C24H16 [P21]
functional: HISS
computed VBM–CBM gap: 1.71 eV
lab value: C24H16 (P21): optical gap = 2.21 eV (film, UV-vis absorption onset)